Calculated properties

crystal, space group, system, theory, remark, result, measured
MnCo2Zn3, "Cmmm, orthorhombic", -, MACE-MPA-0 (machine-learned potential), -, formation energy per atom 0.0 eV per atom, -
CsMoSO6, "P312, trigonal", -, hybrid DFT (HSE06), doubtful: it includes the strain energy of another functional's geometry, formation energy per atom -1.5 eV per atom, -
As2SSe2, "C2/m, monoclinic", -, HSE06+D3(BJ), doubtful: it includes the strain energy of another functional's geometry, formation energy per atom -0.1 eV per atom, -
Mn2IrRh2PtAl2, "P-4m2, tetragonal", "P-4m2 site ordering, fraction of unlike pairs = 100%", hybrid DFT (HSE06), -, magnetic moment per atom 1.2 μB per atom, -
Na2Sn2O5, "C2/m, monoclinic", -, DFT (LDA), -, me* 0.28 m_0, -
Cd2IrO4, "P2/m, monoclinic", fixed Mn2IrO4 cell, DFT (PBEsol), -, calculated bandgap energy 0.0 eV, -
Ag3PSe4, "Pmn2_1, orthorhombic", -0.8% equibiaxial strain in (100), DFT (r2SCAN), -, calculated bandgap energy 0.8 eV, -
γ-MnS, P63mc, -, BLYP, not the ground state, magnetic moment per atom 2.5 μB per atom, -
Ti5Cu3Pt2, "P3m1, trigonal", -, DFT (r2SCAN), -, formation energy per atom -0.1 eV per atom, -
La3Te4, "I-43d, cubic", -, DFT (LDA), -, density of states within about 0.4 eV of the Fermi energy 0.827 states/eV per atom, -
Rb2WBr2I4, "I4/mmm, tetragonal", -, WC, doubtful: it includes the strain energy of another functional's geometry, formation energy per atom -0.9 eV per atom, -
Zr2HfS2Se4, "P3m1, trigonal", -, rVV10, -, average volume per atom 25 Å³ per atom, -
C18H14O2Se2, "P-1, triclinic", -, mBEEF, -, harmonic average of the effective mass of holes over crystal directions 1.749 m_0, -
Al5As4Sb, "Imm2, orthorhombic", "(001) biaxial strain, ε∥ = +3.6%, ε⊥ = 0", TASK, -, calculated bandgap energy 2.0 eV, -
MoSi2-type Zr2Pd, I4/mmm, -, vdW-DF2, -, average volume per atom 21 Å³ per atom, volume = 19.87 Å³/atom (diffraction)
CuAlSnSe4, Imma, -, PET-OMat-S (machine-learned potential), -, Voigt–Reuss–Hill shear modulus 28.60 GPa; modulus of elasticity (Hill average) 74.29 GPa; Poisson's ratio (Voigt–Reuss–Hill average) 0.299; polycrystalline P-wave velocity 4.282 km/s; aggregate shear-wave velocity VS 2.293 km/s; ΘD (elastic) 268.5 K, -
SmTi2FeN, "P4/mmm, tetragonal", P = 3 GPa, DFT (PBEsol), -, unit-cell parameter a 3.989 angstrom; unit-cell parameter c 4.736 angstrom; mass per unit volume 6.962 g/cm³; average nearest-neighbor distance 2.234 angstrom; average distance from the Fe site to its 12 nearest neighbors 3.004 angstrom, -
IrCo2PtAl4, "R-3m, rhombohedral", -, MACE-MPA-0 (machine-learned potential), -, average volume per atom 13 Å³ per atom, -
Cu2Cr3SbSe8, "R-3m, rhombohedral", 120° spin structure, AM05, -, magnetic moment per atom 0.0 μB per atom, -
Ta6VCrMn8, "I4/mmm, tetragonal", -, PET-OMat-S (machine-learned potential), -, formation energy per atom -0.2 eV per atom, -
CaSnS2, P4/mmm, -, hybrid DFT (HSE06), -, formation energy per atom -1.3 eV per atom, -
C4H5BrClN3, "P-1, triclinic", P = 1 GPa, HSE06+D3(BJ), -, calculated bandgap energy 3.3 eV, -
TiMnFe2Ir2Al2, I-4, -, PBEsol+DMFT, -, long-time d-shell moment in the paramagnet (maximum over sites) 3.149 μ_B; maximum instantaneous local moment of a d shell 3.403 μ_B, -
lutetium fluoride, "Pmmn, orthorhombic", -, hybrid DFT (HSE06), -, me* 0.57 m_0, -